crystal; symmetry; case; method; remark; result; experiment
SrNi3V4O12; P-1; -; PBE+U; -; "lattice parameter along the a axis 6.463 Å; b 6.465 Å; c-axis lattice parameter 6.472 Å"; -
NbCrC; P3m1, No. 156; -; DFT-LDA; -; "density of states within about 0.2 eV of the Fermi energy 0.464 states/eV per atom; ⟨v_F⟩ 3.861 10⁵ m/s"; -
CoB; Pnma; -; r2SCAN meta-GGA; doubtful; density of states within about 0.2 eV of the Fermi energy 0.179 states/eV per atom; -
Sc5InN6; P2/m, No. 10; uniaxially strained by +1% along [010]; DFT (PBE); -; "elastic strain energy 1.202 meV/atom; stress along the uniaxial loading direction (positive for tension) 3.416 GPa"; -
La3Ti2AlO9; P-3m1, No. 164; -; SCAN; doubtful: it includes the strain energy of another functional's geometry; enthalpy of formation -3.60 eV per atom; -
Ga2BAs3; P3m1, No. 156; -; HSE06 hybrid DFT; -; calculated E_g^dir 0.602 eV; -
Mg2TiGeO6; R3; -0.5% biaxial strain in the (0001) plane; DFT (PBE); -; "directionally averaged hole effective mass (harmonic mean) 1.532 m0; elastic strain energy 0.756 meV/atom; mean in-plane normal stress in the tension-positive convention -2.019 GPa"; -
MgCdHF3; Cmcm, No. 63; fixed MgZnHF3 cell; DFT (PBEsol); -; "average nearest-neighbor distance 1.830 Å; average distance from the Cd site to the atoms in its nearest-neighbour shell 1.702 Å"; -
K2BiNbO6; P4/mmm, No. 123; -; DFT (PBEsol); doubtful; density of states within about 0.2 eV of the Fermi energy 0.157 states/eV per atom; -
CaMg2Bi2; P-3m1, No. 164; +1% isotropic strain within the (0001) plane; r2SCAN meta-GGA; without LO-TO splitting; highest phonon wavenumber at q = 0 (without LO–TO splitting) 238 cm^-1; -
Ga2TeSe; P3m1; at 6 GPa; revPBE+D3(BJ); doubtful: the gap is so narrow that the bands may be crossed or inverted; calculated energy band gap 0.14 eV; GaTe0.5Se0.5 (alloy, monoclinic, C2/m): band gap = 1.8 eV (nanostructure, photoluminescence)
PtGe4STe4; Cm; -; r2SCAN meta-GGA; doubtful; density of states within about 0.2 eV of the Fermi energy 0.087 states/eV per atom; -